Calculated properties

We ran r²SCAN on BaAu₄Zn₆ in P6̄m2, no. 187 and found that its orbital-resolved DOS at EF for Ba 5d (eV⁻¹ per Ba atom) is 0.90, its orbital-resolved DOS at EF for Au 5d (eV⁻¹ per Au atom) is 0.080 and its orbital-resolved DOS at EF for Zn 3d (eV⁻¹ per Zn atom) is 0.007.
Experiment gives MnPdGe (P-62m) a net moment of 1.17 μB/atom (at 6 K). When MnPdGe in P6̄2m, no. 189 is calculated with r²SCAN, the saturation magnetisation μ_0M_s is 0.92 T and the spin polarization P at the Fermi energy is 1 %.
We ran r²SCAN+U on Ca2NiSbO6 in P-1 and found that its average electron effective mass is 4.00 m₀.
We ran r²SCAN on BaAu₃Ga₂ in Cmcm, no. 63 and found that its ρλ figure of merit along the worst transport axis is 31.2 ×10⁻¹⁶ Ω m².
We ran r²SCAN+U on Cs₂Cu₃VF₁₂ in C2/m, no. 12 and found that its magnetic moment is 0.0 μB per atom.
When Mg₂AuInS₄ in I4̄2m, no. 121 is calculated with r²SCAN, the distance to the convex hull is 90 meV/atom, the cohesive energy of the solid is 3.65 eV/atom, the volumetric mass density is 4.34 g cm⁻³ and the heat of formation with spin-orbit effects included is -1.012 eV/atom.
We ran r²SCAN+rVV10 on La₂MgCoTe in P4/mmm, no. 123 and found that its real relative permittivity (n² − k²) at 633 nm is 2.9 and its imaginary dielectric function ε2(633 nm) is 9.5.
We ran r²SCAN on NiCuZn in C2/c, no. 15 and found that its mean Ni Bader volume is 11.9 Å³, its mean Cu Bader volume is 11.6 Å³ and its mean Zn Bader volume is 11.3 Å³.
We ran r²SCAN on AgGaAl₄ in P2/c, no. 13 and found that its atomic volume is 17 Å³ per atom.
We ran r²SCAN+U on Bi₂NiO₆ in Pnnm, no. 58 and found that its second-order elastic constant C11 is 105 GPa, its second-order elastic constant C12 is 68.9 GPa, its second-order elastic constant C13 is 84.9 GPa, its second-order elastic constant C22 is 249 GPa, its second-order elastic constant C23 is 84.5 GPa and its second-order elastic constant C33 is 217 GPa.
When TiPd2Au3 in P21/m is calculated with r²SCAN, the nearest-neighbour Ti–Pd distance is 2.72 Å, the nearest-neighbour Pd–Au distance is 2.75 Å and the shortest Au–Au bond length is 2.78 Å.
We ran r²SCAN+U on Mn(HSO₄)₂ in P2₁/c, no. 14 and found that its number of electrons in occupied 2p states per O atom is 4.9 and its oxygen 2p band centre (filled states only, valence band top at zero) is -4.13 eV.